DFT results

CuLaSi (P6_3/mmc), face: (0 0 1), rich: La; r2SCAN; E_surf of the most favourable (001) termination at the La-rich extreme 0.76 J/m²; (001) work function (most stable termination, La-rich limit) 3.21 eV
germanium(II) sulfide (Pca2_1); HSE06; computed direct gap Eg^dir 1.55 eV [experiment: GeS (Pnma): smallest direct gap = 1.6 eV (single crystal, room-temperature absorption)]
crystal of WSe2 grown at anion share 0.85 and a temperature of 1100 °C, with niobium doping of 10^19.5 per cm³; VASP (PBEsol) (remark: an upper limit); log10 of the compensating charge concentration in cm⁻³ 12
Pd2TlIn2 (P-3m1); PBE; cell volume per atom 22 Å³/atom
NbSBr (R3m); r2SCAN; density ρ 4.96 g/cc; formation energy ΔEcp relative to the most competing phases 18 meV per atom; atomisation energy per atom 4.81 eV/atom
HfGeN2 (R3m); HSE06; computed E_gap 1.6 eV
SrSmThAl6 (P6mm); r2SCAN; cell volume per atom 25 Å³/atom
−1.5%-strained Si(111) terminated with Br, OCH3 and OH in a 1:1:1 ratio; our DFT code (LDA); energy change upon grafting -0.707 eV per site; ionization energy 4.74 eV; electron affinity 4.40 eV